Within LAK, CuAl2-type FeGe₂ (+1.5% uniaxial strain along [001]) is found to have a reflectance at 589 nm of 56.10 %, a refractive index at 589 nm of 3.583, an optical extinction coefficient at a wavelength of 589 nm of 3.412, a refractive index at 193 nm of 1.075 and an optical extinction coefficient at a wavelength of 193 nm of 2.861.
Measurements on Eu1 Ge3 Ni1 (I4mm) find a = 4.338, c = 9.895 Å (powder X-ray diffraction). Within GGA-PBEsol, Eu1 Ge3 Ni1 in I4mm, tetragonal is found to have a ρ of 7.971 g/cm³, an average distance from each atom to its closest neighbor of 2.480 Å, an a of 4.288 Å, a cell parameter along the c axis of 9.711 Å and an average nearest-neighbor distance at the 5-coordinate Ni site of 2.335 Å.
Ge1 O4 Si1 in Fdd2, orthorhombic (+3% uniaxial strain along [001]) was studied in r2SCAN meta-GGA, where its cell volume per atom equals 15.1 Å^3/atom.
Co1 Re1 Se4 in Cmmm, orthorhombic was studied in r2SCAN meta-GGA, where its average DOS within approximately ±0.2 eV of the Fermi level equals 0.802 states/eV per atom.
Al4 Ir1 Rh3 in P4/mmm, tetragonal (+1% biaxial strain in the (110) plane) was studied in r2SCAN meta-GGA, where its cell volume per atom equals 13.4 Å^3/atom.
O4 Ru1 in C2/c, monoclinic was studied in GW (G₀W₀@r²SCAN), where its calculated energy band gap equals 4.85 eV.
ZnAl2Te4 in P-42m was studied in DFT-LDA, where its formation energy per atom equals -0.41 eV atom⁻¹.
Lu2 O7 Ta1 Y1 in Cmcm, orthorhombic was studied in MACE-MPA-0 (machine-learned potential), where its bulk modulus B0 equals 172 GPa.
Within GGA-PBEsol, Mn3Al in P63/mmc (remark: not the ground state) is found to have an average DOS within approximately ±0.2 eV of the Fermi level of 1.563 states/eV per atom, a near-EF spin polarization of 57.26 %, a largest local spin magnetic moment μ_spin of 1.031 μB, a magnetocrystalline anisotropy energy (MAE, easy axis positive) of -0.157 meV atom⁻¹, a magnetocrystalline anisotropy constant K (K > 0 for an easy axis) of -2.199 MJ/m³ and an orbital contribution to the magnetic moment of the most magnetic element of -0.003 μB.
Co1 Mn2 O4 S2 in Cm, monoclinic (+1.6% uniaxial strain along [010]) was studied in r²SCAN+rVV10, where its cell volume per atom equals 13.0 Å^3/atom.
As measured, unstrained BeO (P63mc) has a volume of 6.90 Å³/atom (diffraction). Within GGA-PBEsol, bromellite (BeO) (-1.2% uniaxial strain along [1-100]) is found to have a cell volume per atom of 6.8 Å^3/atom.
In experiments on Te (P3221), the highest zone-centre phonon is 142 cm⁻¹ (Raman). trigonal Te was studied in DFT-LDA (remark: without LO-TO splitting), where its highest Γ-point phonon frequency equals 122 cm^-1.
Within B1WC, C1 O2 in P4₂/mnm, tetragonal (started as P41212) is found to have a calculated energy band gap of 8.32 eV.
hexagonal FeGe in P6/mmm (-1.5% uniaxial strain along [0001]) was studied in r2SCAN meta-GGA, where its ⟨ε⊥⟩ equals 0.230 %.
Within r2SCAN meta-GGA, CrTi2HfN4 in R3m (at 6 GPa) is found to have an average DOS within approximately ±0.2 eV of the Fermi level of 0.297 states/eV per atom, a near-EF spin polarization of -16.19 % and a largest local spin magnetic moment μ_spin of 2.562 μB.
Within PBEsol+D3(BJ), Ge2 H6 O2 S1 in Cmcm, orthorhombic (-0.75% uniaxial strain along [010]) is found to have an effective mass of electrons of 0.77 m_0.